When InGaZnO₄ (R3m) (under uniaxial strain of -0.5% in the [0001] direction) is calculated with PET-OMat-S (machine-learned potential), the ΔE vs. the undeformed cell is 0.150 meV per atom and the uniaxial tensile stress (negative in compression) is -0.802 GPa.
We ran WC on ZrHg₃ (Pm3̄m) and found that its density of states N(E) averaged over approximately EF ± 0.2 eV is 0.850 states/eV per atom and its mean Fermi velocity ⟨vF⟩ is 3.791 10⁵ m/s.
We ran AM05 on PdAu₆AgIn₂ (P3m1) (remark: doubtful: it includes the strain energy of another functional's geometry) and found that its formation energy per atom is 0.01 eV atom⁻¹.
We ran LDA on RbOH (P2₁/m) and found that its computed band gap Eg is 2.95 eV.
We ran PBEsol on elpasolite Cs₂NaYCl₆ and found that its average electron effective mass is 1.33 m₀.
We ran SCAN on TiTa (Cmmm) (remark: doubtful: it includes the strain energy of another functional's geometry) and found that its formation energy per atom is 0.05 eV atom⁻¹.
We ran PET-MAD-S 1.6 (machine-learned potential) on osbornite (TiN) ((001) in-plane biaxial strain of +2%, no out-of-plane cell relaxation) (remark: without LO-TO splitting) and found that its highest Γ-point phonon frequency is 530 1/cm.
We ran PBEsol on BaCuSb (P63/mmc) (at 1 GPa) and found that its cell volume per atom is 27.6 Å³ per atom.
When DyYV2O8 (I-4) (on the lattice of YInV2O8) is calculated with PBEsol, the total magnetic moment per atom is 0.42 μB per atom.
We ran PBEsol on CoNi₃Ge₂Si₂ (P4mm) (under uniaxial strain of -0.8% in the [001] direction) and found that its cell volume per atom is 11.9 Å³ per atom.
We ran RPBE on hcp Ta (P63/mmc) (remark: without LO-TO splitting) and found that its highest Γ-point phonon frequency is 181 1/cm.
We ran PET-OMat-S (machine-learned potential) on RhCo₄Ni (P3m1) and found that its bulk modulus B is 181 GPa.
In experiments on unstrained BaTiO3 (R3m), the highest zone-centre phonon is 522 cm⁻¹ (single crystal, Raman scattering). When rhombohedral BaTiO₃ (under biaxial strain of +1.2% in the (0001) plane) is calculated with rigid-ion Morse (force field) (remark: doubtful; without LO-TO splitting), the highest Γ-point phonon frequency is 635 1/cm.
Measurements on AlAs (F-43m) find a shear modulus of 42.4 GPa, a Young's modulus of 116 GPa and a Poisson's ratio of 0.27. We ran PBEsol on NiAs-type AlAs (P6₃/mmc) and found that its density of states N(E) averaged over approximately EF ± 0.2 eV is 0.206 states/eV per atom, its mean Fermi velocity ⟨vF⟩ is 6.506 10⁵ m/s, its shear modulus (VRH average) is 37.81 GPa, its VRH-averaged elastic modulus E is 99.59 GPa, its energy relative to the Pa3̄ phase is 47.24 meV per atom and its Hill-averaged Poisson ratio is 0.317.
When sodalite-type Cd₄Al₆O₁₂S (under uniaxial strain of -1% in the [111] direction) is calculated with HSE06@PBE, the computed band gap Eg is 4.23 eV.
When Co₂P (Fm3̄m) is calculated with LDA, the elastic stiffness constant C44 is 100.6 GPa, the Hill-averaged Poisson ratio is 0.298, the polycrystalline longitudinal sound velocity is 7.530 km/s, the polycrystalline shear wave velocity is 4.039 km/s and the θD^el is 606.5 K.
When cubic TiC is calculated with revPBE (remark: without LO-TO splitting), the highest Γ-point phonon frequency is 499 1/cm.
When a two-dimensional (2D) nanosheet of InSbSeTe₂ (using the BiSbSeTe₂ cell parameters) is calculated with optB88-vdW (remark: doubtful), the E_vac − E_CBM is 5.05 eV.
When ordered ScAl₀.₅Ga₀.₅As₂ (P4/mmm) is calculated with MS2, the density of states N(E) averaged over approximately EF ± 0.2 eV is 0.322 states/eV per atom.
When a two-dimensional (2D) nanosheet of InS (uniaxially strained in-plane by +3.2%, normal to a shortest lattice vector, remaining dimensions unchanged) is calculated with LDA, the ΔE vs. the undeformed cell is 6.269 meV per atom and the σ2D (uniaxial, tensile positive) is 1.966 N/m.
When unstrained Pd3P2S8 (P-3m1) is measured, the volume is 22.54 Å³/atom (diffraction). When Pd₃P₂S₈ (P3̄m1) (under uniaxial strain of -1.5% in the [11̄00] direction) is calculated with PET-MAD-S 1.6+D3(BJ) (machine-learned potential), the cell volume per atom is 22.6 Å³ per atom.
When AgSbV₂O₆ (R3) is calculated with PBE, the volumetric mass density is 5.367 g/cm³, the average nearest-neighbour interatomic distance is 1.961 Å, the lattice parameter along the a axis is 5.138 Å and the c-axis lattice parameter is 17.36 Å.
We ran PBEsol on ordered KTa₀.₅Nb₀.₅O₃ (R3m) (under 4 GPa) and found that its computed minimum direct band gap is 1.944 eV.
In the lab, InSb (F-43m) shows a volume of 33.85 Å³/atom (diffraction). When zinc-blende InSb is calculated with r²SCAN+D3(BJ)-ATM+SOC, the cell volume per atom is 34.8 Å³ per atom.